At the PET-OMAD-S (machine-learned potential) level, monoclinic Ga2InP2Sb (space group Cm, no. 8) shows a volume of 24.3 Å³/atom. According to rev-vdW-DF2, tetragonal PdWHf2 (space group P4/mmm, no. 123) (uniaxial [110] strain of +4.5%) has a volume of 18.4 Å³/atom. According to HSE12s, SnHf2N MAX phase (space group P6_3/mmc, no. 194) has a volume of 16.6 Å³/atom. According to r2SCAN+rVV10, tetragonal Ni5SbTe2 (space group I4/mmm, no. 139) has a volume of 16.9 Å³/atom. According to DFT (LDA), cubic PdCaF6 (space group Fm-3m, no. 225) (+2% biaxial strain parallel to (111)) has a volume of 17.0 Å³/atom. When unstrained PdCaF6 (R-3) is measured, the volume is 14.18 Å³/atom (diffraction). According to HSE06+D3(BJ), monoclinic In4SeS5 (space group Cm, no. 8) has a volume of 22.3 Å³/atom. According to HISS+SOC, orthorhombic SnPd2La2 (space group Immm, no. 71) has a volume of 24.5 Å³/atom. At the DFT-HSE06 level, triclinic CaGe2O5 (-1% biaxial strain parallel to (100)) shows a volume of 11.3 Å³/atom. As measured, unstrained CaGe2O5 (P-1) has a volume of 11.35 Å³/atom (diffraction). According to DFT-r2SCAN, rhombohedral IrO3 (space group R-3c, no. 167) has a volume of 10.6 Å³/atom. At the DFT-PBEsol level, InAl3PSb3 (space group R3m) shows a volume of 28.2 Å³/atom. At the PET-OMAD-S (machine-learned potential) level, rhombohedral SnGe8C (space group R3m, no. 160) shows a volume of 21.6 Å³/atom. According to MACE-MPA-0+D3(BJ) (machine-learned potential), AlInSi2S6 (space group Cm) (+1.2% uniaxial strain along [100]) has a volume of 21.1 Å³/atom. According to DFT-HSE06, tetragonal In2ZnLaAg (space group I4mm, no. 107) has a volume of 23.8 Å³/atom. At the DFT-PBEsol level, tetragonal SnGdS (space group P4/nmm, no. 129) shows a volume of 27.1 Å³/atom. At the HISS level, WAlO4 (space group Cmmm) (-4.5% uniaxial strain along [001]) shows a volume of 9.5 Å³/atom. Experimentally, unstrained WAlO4 (C2/m) has a volume of 9.78 Å³/atom (diffraction). According to DFT-r2SCAN, tetragonal AlIn2Hf3 (space group P4/mmm, no. 123) has a volume of 20.4 Å³/atom. According to SCAN, trigonal Mg2SeTe (space group P3m1, no. 156) (at 4.5 gigapascals) has a volume of 27.1 Å³/atom. At the DFT-PBEsol level, monoclinic AlGaIn2N4 (space group Pm, no. 6) shows a volume of 13.1 Å³/atom. According to DFT-PBEsol, Cs2HgClBr3 (space group Immm) (+1% biaxial strain in the (100) plane) has a volume of 37.8 Å³/atom. According to DFT-r2SCAN, cubic CoIrMnSi (space group F-43m, no. 216) (at 12 gigapascals) has a volume of 11.8 Å³/atom. At the MACE-MPA-0+D3(BJ) (machine-learned potential) level, HfS3 (space group P21/m) shows a volume of 19.7 Å³/atom. According to DFT-HSE06, trigonal Mg2CaP2O8 (space group P-3, no. 147) has a volume of 13.5 Å³/atom. At the DFT-r2SCAN level, tetragonal Hf2BaAs2 (space group I4/mmm, no. 139) shows a volume of 26.0 Å³/atom. At the DFT-r2SCAN level, cubic PdSiTe (space group F-43m, no. 216) shows a volume of 21.3 Å³/atom. According to DFT-r2SCAN, monoclinic NiMg2N2 (space group C2/m, no. 12) (-1.5% biaxial strain parallel to (001)) has a volume of 11.8 Å³/atom. At the WC level, perovskite AlTi3C (-1.2% biaxial strain parallel to (001)) shows a volume of 14.0 Å³/atom. At the DFT-PBEsol level, tetragonal HgMgSe2 (space group P-4m2, no. 115) shows a volume of 27.5 Å³/atom. At the DFT-HSE06 level, tetragonal Al2InYN4 (space group I-4, no. 82) shows a volume of 13.2 Å³/atom. At the mBEEF level, orthorhombic VTi2Si3 (space group Amm2, no. 38) (at 4 gigapascals) shows a volume of 13.5 Å³/atom. At the DFT (LDA) level, monoclinic PbB2Se2S2 (space group C2, no. 5) shows a volume of 19.5 Å³/atom. At the r2SCAN+D3(BJ)-ATM level, orthorhombic Mo4W3Ta (space group Pmm2, no. 25) shows a volume of 16.1 Å³/atom. At the DFT-r2SCAN level, monoclinic GaIn2Y3La3Ge3 (space group C2, no. 5) shows a volume of 27.0 Å³/atom.